Calculations on L12 TiNi3 (Pm-3m) with DFT (r2SCAN) yield an average volume per atom of 11.4 Å³ per atom. As measured, TiNi3 (P63/mmc) has a volume of 11.67 Å³/atom (diffraction).
Calculations on SrP (strontium phosphide) (P-6m2, no. 187) with DFT (PBEsol) yield an average volume per atom of 27.7 Å³ per atom. In the lab, SrP (P-62m) shows a volume of 28.14 Å³/atom (diffraction).
Calculations on intermetallic MoPt3 (Pmmm, no. 47) with EAM (force field) yield an average volume per atom of 15.2 Å³ per atom.
Calculations on Hf2SnN (hafnium tin nitride) (R-3m, no. 166) with hybrid DFT (HSE06) yield an average volume per atom of 16.8 Å³ per atom.
Calculations on Ti2RuMoC4 (titanium ruthenium molybdenum carbide) (P2/m, no. 10) with DFT (r2SCAN) yield an average volume per atom of 10.1 Å³ per atom.
Calculations on intermetallic Zr2PdAl3 (R-3m, no. 166) with AM05 yield an average volume per atom of 17.0 Å³ per atom.
With MACE-MPA-0+D3(BJ) (machine-learned potential), we obtain for BrScTe (C2/m, no. 12) an average volume per atom of 34.4 Å³ per atom.
Calculations on FIrS (P3m1, no. 156) (2 GPa) with vdW-DF-C09 yield an average volume per atom of 14.3 Å³ per atom.